Simulation summary

At the r2SCAN level, hcp elemental gallium shows a volume of 18.0 Å³ per atom. Experimentally, Ga (Cmcm) has a volume of 18.68 Å³/atom (257 K, diffraction).